[HSE06+D3] ordered Hg0.5Zn0.5S (space group R3m, #160): theoretical direct band gap = 1.49 eV, theoretical E_g^SOC = 1.48 eV, crystal density = 6.25 g/cc, energy relative to the most stable decomposition products = 36 meV per atom
[HSE06+D3] ZrSnS3 (space group Pnma, #62): theoretical direct band gap = 1.28 eV, crystal density = 4.51 g/cc, energy relative to the most stable decomposition products = -9 meV per atom; vs measured: band gap = 1.21 eV (powder, optical measurement), density = 4.302 g/cm³ (orthorhombic, calculated from X-ray cell)
[r2SCAN meta-GGA] KGa3 (space group I-4m2, #119): theoretical direct band gap = 0.54 eV
[HSE06 hybrid DFT] tetragonal silver indium selenide: theoretical direct band gap = 0.92 eV; vs measured: band gap = 1.22 eV (chalcopyrite, 13 K, optical absorption)
[HSE06 hybrid DFT] Li4GeO4 (space group Cmcm): theoretical direct band gap = 6.22 eV, theoretical E_g^SOC = 6.21 eV, crystal density = 3.19 g/cc, energy relative to the most stable decomposition products = -30 meV per atom
[HSE06 hybrid DFT] LaSnBO5 (space group P3_1, #144): theoretical direct band gap = 4.67 eV, theoretical E_g^SOC = 4.55 eV, crystal density = 5.67 g/cc, energy relative to the most stable decomposition products = 137 meV per atom
[HSE06 hybrid DFT] magnesium zirconate (MgZrO3) (space group R3c, #161): theoretical direct band gap = 6.53 eV, theoretical E_g^SOC = 6.49 eV, crystal density = 4.75 g/cc, energy relative to the most stable decomposition products = 42 meV per atom
[HSE06 hybrid DFT] Sr4V4O11 (space group C2/m, #12): theoretical direct band gap = 2.53 eV, theoretical E_g^SOC = 2.34 eV
[HSE06 hybrid DFT] AgZn2GaSe4 (space group I-42m, #121): theoretical direct band gap = 1.77 eV, crystal density = 5.37 g/cc, energy relative to the most stable decomposition products = 8 meV per atom
[HSE06 hybrid DFT] K2SnP2S6 (space group P-3, #147): theoretical direct band gap = 1.44 eV, theoretical E_g^SOC = 1.40 eV
[HSE06 hybrid DFT] CuGeAsS (space group Pca2_1, #29): theoretical direct band gap = 1.24 eV, theoretical E_g^SOC = 1.12 eV, crystal density = 4.96 g/cc, energy relative to the most stable decomposition products = 21 meV per atom
[HSE06 hybrid DFT] Ge(TeO3)2 (space group P2_1/c, #14): theoretical direct band gap = 5.45 eV
[HSE06 hybrid DFT] double perovskite strontium aluminum tantalate: theoretical direct band gap = 5.22 eV, theoretical E_g^SOC = 5.12 eV
[HSEsol] MgBe2Se3 (space group Cmc2_1, #36): theoretical direct band gap = 4.34 eV, crystal density = 3.99 g/cc, energy relative to the most stable decomposition products = 39 meV per atom
[HSE06 hybrid DFT] CuIn2PS2 (space group I-4m2, #119): theoretical direct band gap = 0.98 eV
[HSE06 hybrid DFT] HfSn2O4 (space group P4_2/mbc, #135): theoretical direct band gap = 2.57 eV